Crystal, Symmetry, System, Method, Remark, Result, measured
PdSi2, C2/m, -, PET-OMat-S (machine-learned potential), -, lowest optical phonon at the zone centre (negative if imaginary) 72.01 cm⁻¹, -
PtSi4, Ccce, under an applied pressure of 5 GPa, HSE06, -, density of states within about 0.2 eV of the Fermi level 0.056 states/eV per atom, -
ScAlO3, P6_3/mmc, -, PBEsol, -, hole mass (harmonic mean over directions) 0.830 m_e, -
CuCrS2, P6_3/mmc, -, PBEsol, -, volume 17.6 Å³/atom, "CuCrS2 (R3m): volume 16.35 Å³/atom (300 K, diffraction)"
Ti5Ni6Cu, Immm, -, MACE-MPA-0 (machine-learned potential), -, lowest optical phonon at the zone centre (negative if imaginary) -50.49 cm⁻¹, -
Co3CuAl4, P2/m, -, LDA, doubtful: it includes the strain energy of another functional's geometry, formation energy -0.47 eV/atom, -
Sn2ZrPbO6, P4mm, under an applied pressure of 7.5 GPa, LDA, -, computed band gap 1.81 eV, -
CoPtNi2Ge2, P4mm, -, PBEsol, -, formation energy -0.29 eV/atom, -
MgAu2SiS2Se2, C2, -, r²SCAN, -, bulk modulus 26 GPa, -
Sc3Ga2N5, I-4m2, -, rVV10, -, computed band gap 2.07 eV, -
Cr3Si-type Mo3Pt, -, -, r²SCAN, -, volume 15.5 Å³/atom, volume 15.50 Å³/atom (diffraction)
Ca2Cu3AlPb4, P-4m2, -, LAK, -, density of states within about 0.2 eV of the Fermi level 0.310 states/eV per atom, -